Simulation summary

YSc2CuAl3Ge2 (space group Amm2), (010) surface, 17.7 Å film
functional: vdW-DF
remark: doubtful: it includes the strain energy of another functional's geometry
E_surf: 1.09 J/m²

ZnCoSc (space group P31m)
functional: LDA
density of states within about 0.4 eV of the Fermi energy: 0.763 states/eV per atom

Ti3W (space group Cmcm), (001) surface, 6.6 Å film
functional: HSE06
work function φ: 4.44 eV

Ni3TlO6(010) surface (space group C2/m), film thickness 4.2 Å
functional: PBEsol
work function φ: 5.76 eV

AlPt2Co3(101) surface (space group P4/mmm), film thickness 10.4 Å
functional: rev-vdW-DF2
remark: doubtful: it includes the strain energy of another functional's geometry
E_surf: 2.35 J/m²

Co2LaBP (space group I4mm), neutral cobalt vacancy, 25-atom supercell, referenced to the pure elements
functional: r²SCAN
energy of formation: 1.94 eV

Mg3Sr4 (space group I4/mmm)
functional: SevenNet-0 (machine-learned potential)
elastic stiffness constant C44: 7.87 GPa
Poisson's ratio (Hill): 0.282
polycrystalline longitudinal elastic wave velocity vl: 3.232 km s⁻¹
transverse acoustic velocity vT in polycrystalline form: 1.780 km s⁻¹
Debye temperature from elastic wave velocities: 172.2 K

L12 Ni3Si, rhodium substituting for silicon, substitution level 1/8
functional: LDA
remark: doubtful: it includes the strain energy of another functional's geometry
substitution energy: 3.15 eV

CuPdHf (space group P4/nmm), nickel substituting for palladium, substitution level 1/8
functional: r²SCAN
lattice parameter along the a axis: 3.376 Å
lattice constant c: 8.314 Å
average bond length at the dopant site (10 nearest neighbors): 2.763 Å
atomic volume change ΔΩ/Ω0: -1.138 %

SnSiO4 (space group Pmmm)
functional: LDA+U
harmonic average of the effective mass of holes over crystal directions: 1.601 m_e

Ga5InN5Sb (space group P3m1), arsenic substituting for nitrogen (site 3 of 5), substitution level 1/15
functional: SOGGA
remark: doubtful: it includes the strain energy of another functional's geometry
substitution energy: 1.10 eV

AuSc3O6(100) surface (space group P-1), film thickness 6.4 Å
functional: PBEsol
ionization energy: 5.94 eV

RhIr2(10-11) surface (space group P-3m1), film thickness 11.0 Å
functional: optB88-vdW
remark: doubtful: it includes the strain energy of another functional's geometry
E_surf: 3.06 J/m²

CaRuO3 (space group R-3c)
functional: HSE06
calculated electronic band gap: 0.00 eV
measured: CaRuO3 (Pnma): band gap = 0 eV (a metal, no gap)

Ga3In3S8 (space group Imm2), neutral indium vacancy (4-fold site), calculated in a cell of 28 atoms
functional: HSE06
density of states within about 0.4 eV of the Fermi energy: 0.096 states/eV per atom

TaMo2VS8 (space group P3m1), neutral tantalum-on-molybdenum antisite defect (site 2 of 2), calculated in a cell of 36 atoms
functional: r2SCAN+D3(BJ)
largest on-site spin moment: 0.984 μB